Simulation summary

Within Boltzmann equation in PET-OMat, on a structure that the potential relaxed and DFT didn't, with Al's mass set to 45, Al2IrO6 (#136) (temperature: 300, mass of: Al, mass: 45.0) (remark: without scattering by electrons or spins) is found to have a mean phonon thermal conductivity at room temperature from ML-potential Boltzmann transport with mass substitution on one element of 25.53 W/mK, a largest eigenvalue of the κ_l tensor at room temperature (Peierls–Boltzmann equation, machine-learned force field, mass of one species rescaled) of 26.59 W/mK, a smallest eigenvalue of κ_lat (MLIP, phonon BTE, T = 300 K, one element's mass altered) of 25.00 W/mK, a κ_lat anisotropy (max/min) at room temperature from the phonon BTE using an ML potential, with mass substitution on one element of 1.06, an average κ_L at room temperature without isotope scattering (MLIP, BTE, one element's mass altered) of 25.99 W/mK and a phonon BTE thermal conductivity in the a direction at room temperature from an ML potential with a modified mass for one atomic species of 25.00 W/mK.
HgCdTeSe (R3m) was studied in Boltzmann equation in r2SCAN+rVV10, where its Wigner coherence term as a fraction of the total lattice thermal conductivity at room temperature (r2SCAN, Boltzmann transport) equals 9.03 % and its mean relative spectral width of the phonon modes at room temperature from Boltzmann transport theory at the r²SCAN level equals 7.19 %.
GaCrO3 (#15) was studied in harmonic phonons in HSE06 (as a correction to r2SCAN's, with PBEsol+U's Born charges), where its first moment of the normalized HSE06 phonon DOS equals 419 cm⁻¹, its ZPE (HSE06) equals 77.9 meV atom⁻¹, its lowest phonon frequency at cell-doubling wavevectors (HSE06, negative if imaginary) equals 85 cm⁻¹, its phonon ω_max (HSE06) equals 802 cm⁻¹, its HSE06 rms displacement of Ga along one axis at 0 K equals 0.0354 Å and its average Ga force constant calculated with the HSE06 hybrid functional equals 366.2 N/m.
chalcopyrite ZnSiP2 (#122) (temperature: 300, mass of: Si, mass: 72.6) was studied in Boltzmann equation in r2SCAN, with Si's mass set to 72.6, where its wave-like tunneling fraction of the lattice thermal conductivity at room temperature from the Boltzmann transport equation in r2SCAN with the mass of one element altered equals 0.42 %, its relative weight of four-phonon processes in the scattering of heat-conducting phonons at room temperature after changing the mass of one atomic species (r2SCAN Boltzmann transport) equals 7.4 %, its κ-weighted median phonon MFP at room temperature with mass substitution on one element (Boltzmann transport, r2SCAN meta-GGA) equals 540.0 nm, its κ_L along a at room temperature (BTE, r2SCAN, one element's mass modified) equals 41.47 W/mK, its b-axis lattice thermal conductivity at room temperature (BTE, r2SCAN) with the atomic mass of one element changed equals 41.47 W/mK and its κ_ph ∥ c (300 K, phonon BTE, DFT-r2SCAN, modified mass for one element) equals 42.43 W/mK.
MgMn5O8 (#119) was studied in HSE06 hybrid DFT, where its calculated band gap E_g equals 2.79 eV.
GeO2 (#43) was studied in a photodiode's simulation (drift-diffusion, with HSE06's gap and AMSET on r2SCAN's bands) (remark: for evenly absorbed light, since the calculation absorbs none), where its photodiode 3 dB bandwidth equals 1.85 GHz and its J_sat equals 726.4 A/cm².
Cu2CoO3 (#59) was studied in r2SCAN meta-GGA, where its ρ_calc equals 6.44 g/cm3, its signed distance to the hull of all other phases (positive above) equals 151 meV atom⁻¹ and its E_coh per atom equals 4.35 eV/atom.
Within HSE06 hybrid DFT, HfGe2O6 (#15) is found to have a calculated band gap E_g of 5.99 eV.
chalcopyrite AgAlSe2 (temperature: 300, grain: 20, mass of: Se, mass: 127.6) was studied in Boltzmann equation in r2SCAN+rVV10, with Se's mass set to 127.6, where its wave-like tunneling fraction of the lattice thermal conductivity at room temperature from the Boltzmann transport equation in r2SCAN with the mass of one element altered equals 18.32 %, its relative weight of four-phonon processes in the scattering of heat-conducting phonons at room temperature after changing the mass of one atomic species (r2SCAN Boltzmann transport) equals 36.1 %, its κ-weighted median phonon MFP at room temperature with mass substitution on one element (Boltzmann transport, r2SCAN meta-GGA) equals 4.3 nm, its κ_L along a at room temperature (BTE, r2SCAN, one element's mass modified) equals 0.78 W/mK, its b-axis lattice thermal conductivity at room temperature (BTE, r2SCAN) with the atomic mass of one element changed equals 0.78 W/mK and its κ_ph ∥ c (300 K, phonon BTE, DFT-r2SCAN, modified mass for one element) equals 0.60 W/mK.
CuHg2AlS4 (I-4) was studied in DD-r2SCANH with spin-orbit coupling, where its DD-r²SCANH E_g(min. direct) − E_g(fundamental) equals 0.00 eV.
TbNi3CuB (#191) was studied in r2SCAN meta-GGA, where its enthalpy of formation equals -0.48 eV/atom.
Within PBE0, MgNb2O6 (#60) is found to have a calculated band gap E_g of 6.07 eV. As measured, it has an optical gap of 4.2 eV (single crystal, 15 K, optical absorption edge).